{"formula": "tetragonal BeCaH4", "sg": "I4_1/a, No. 88", "xc": "PBE0", "formation energy [eV/atom]": -0.4}
{"formula": "tetragonal AlAsO4 (aluminium arsenate)", "sg": "I4_1md, No. 109", "xc": "PBE", "formation energy [eV/atom]": -1.9, "experiment": "AlAsO4 (P3121): formation enthalpy = -1431.1 kJ/mol (298.15 K)"}
{"formula": "tetragonal BCa2N5", "sg": "P4/mmm, No. 123", "xc": "r2SCAN", "formation energy [eV/atom]": -0.7}
{"formula": "Y3Sc2Al5B20", "sg": "Cmmm", "xc": "r2SCAN", "formation energy [eV/atom]": -0.5}
{"formula": "tetragonal AlIrLa", "sg": "P4/nmm, No. 129", "xc": "PBE", "formation energy [eV/atom]": -0.8}
{"formula": "monoclinic F7Ga2Tl", "sg": "C2/m, No. 12", "xc": "r2SCAN+rVV10", "formation energy [eV/atom]": -2.7}
{"formula": "monoclinic F7GeLiMn", "sg": "P2, No. 3", "xc": "r2SCAN+rVV10", "formation energy [eV/atom]": -2.9}
{"formula": "trigonal Cl6Mn2V", "sg": "P-31m, No. 162", "xc": "r2SCAN+U", "formation energy [eV/atom]": -1.6}
{"formula": "K3NaP6", "sg": "F222", "xc": "r2SCAN+rVV10", "formation energy [eV/atom]": -0.5}
{"formula": "rhombohedral Ni3Se2Sr2", "sg": "R-3m, No. 166", "xc": "r2SCAN", "formation energy [eV/atom]": -0.7}
{"formula": "tetragonal ScSn4Tc", "sg": "I4/mcm, No. 140", "xc": "r2SCAN", "formation energy [eV/atom]": -0.3}
{"formula": "CaCuP", "sg": "P63/mmc", "xc": "r2SCAN", "formation energy [eV/atom]": -1.0}
{"formula": "hexagonal Al2CeIr3", "sg": "P6/mmm, No. 191", "xc": "PBE", "formation energy [eV/atom]": -0.8}
{"formula": "orthorhombic ClH2N", "sg": "Cmc2_1, No. 36", "xc": "r2SCAN+D4", "formation energy [eV/atom]": -0.1}
{"formula": "collapsed tetragonal Ca122", "case": "spin polarization neglected", "xc": "r2SCAN", "formation energy [eV/atom]": -0.4}
{"formula": "Ba2Ir3Cd", "sg": "R-3m", "xc": "r2SCAN", "formation energy [eV/atom]": -0.1}
{"formula": "tetragonal Be2P2Sr", "sg": "I4/mmm, No. 139", "xc": "PBE", "formation energy [eV/atom]": -0.7}
{"formula": "monoclinic F8Li6Mn3O2", "sg": "Pm, No. 6", "xc": "r2SCAN+U", "formation energy [eV/atom]": -2.8}
{"formula": "Ba3BiCl3", "sg": "Pm-3m", "xc": "r2SCAN+rVV10", "formation energy [eV/atom]": -2.2}
{"formula": "rhombohedral ZnCl2 (zinc dichloride)", "sg": "R-3m, No. 166", "xc": "r2SCAN+rVV10", "formation energy [eV/atom]": -1.4, "experiment": "ZnCl2 (Pna21): formation enthalpy = -415.1 kJ/mol (at 298 K)"}
{"formula": "Ag5Re3O12", "sg": "P-4", "case": "no spin", "xc": "r2SCAN", "formation energy [eV/atom]": -1.2}
{"formula": "monoclinic BiO3STa", "sg": "P2_1/m, No. 11", "xc": "PBE", "formation energy [eV/atom]": -1.9}
{"formula": "TiIrH", "sg": "P4/mmm", "xc": "r2SCAN", "formation energy [eV/atom]": -0.6}
{"formula": "trigonal Bi3CsTe6Tl2", "sg": "P-3m1, No. 164", "xc": "r2SCAN+rVV10", "formation energy [eV/atom]": -0.5}
{"formula": "scheelite zirconium germanate", "xc": "r2SCAN", "formation energy [eV/atom]": -2.8}
{"formula": "trigonal CuLi5Se3", "sg": "P3m1, No. 156", "xc": "r2SCANh", "formation energy [eV/atom]": -1.2}
{"formula": "monoclinic CdCu2Se6", "sg": "P2_1/c, No. 14", "xc": "r2SCAN", "formation energy [eV/atom]": -0.2}
{"formula": "AcAlF6", "sg": "P4/nmm", "xc": "r2SCAN+rVV10", "formation energy [eV/atom]": -4.1}
{"formula": "KFeS2", "sg": "C2/c", "xc": "r2SCAN+rVV10", "formation energy [eV/atom]": -1.0}
{"formula": "CmBO3", "sg": "P-1", "xc": "r2SCAN", "formation energy [eV/atom]": -3.2}
{"formula": "hexagonal GdPtSi", "sg": "P6_3/mmc, No. 194", "xc": "PBE", "formation energy [eV/atom]": -1.1}
{"formula": "LaLuF6", "sg": "P21/m", "xc": "r2SCAN", "formation energy [eV/atom]": -4.4}